| Crystal | Space group | System | Method | Remark | Calculated band gap [eV] | experiment |
|---|---|---|---|---|---|---|
| monoclinic HfPtSe4 (hafnium platinum selenide) | #12 | (100)-plane biaxial strain: +2%, cell clamped out of plane | vdW-DF-C09 | - | 0.00 | - |
| trigonal Ga2S2Se | #164 | at 2 GPa | RPBE+D3 | - | 0.00 | - |
| tetragonal Ge9Si | #119 | +3.6% shear, axes [001] and [100] | GFN1-xTB (tight binding) | - | 0.00 | - |
| orthorhombic TiAlAs (titanium aluminum arsenide) | #43 | - | DFT-PBEsol | - | 0.00 | - |
| tetragonal strontium dicarbide | - | -1.5% axial strain in the [110] direction | HSE06@PBE | - | 2.87 | - |
| Cs2NaYCl6 | Fm-3m | at 1.5 GPa | GLLB-SC | - | 8.64 | - |
| SbBiSe2Te | R3m | - | DFT-HSE06 | doubtful: the step to a band edge, which was taken from another method's bands, may not hold here | 0.18 | SbBiSe2Te (alloy, R-3m): band gap 0.16 eV (300 K, onset of infrared transmittance) |
| WMoS4 | P-6m2 | - | DFT-HSE06 | - | 1.35 | WMoS4 (alloy, P63/mmc): band gap 1.4 eV (photoluminescence at ambient conditions) |
| CsRbFCl | P4mm | +1.5% uniaxial strain along [110], other dimensions held | PBE+D3(BJ) | - | 4.74 | - |
| orthorhombic InPS3 | #71 | - | GW (G0W0 from PBEsol) | - | 2.65 | - |
| trigonal Ga3PAsSb | #156 | - | DFT-r2SCAN | doubtful: so small a gap may close between the k-points | 0.02 | - |
| Ag6Al5GaO12 | P-31m | - | HSE06@PBE | - | 2.73 | - |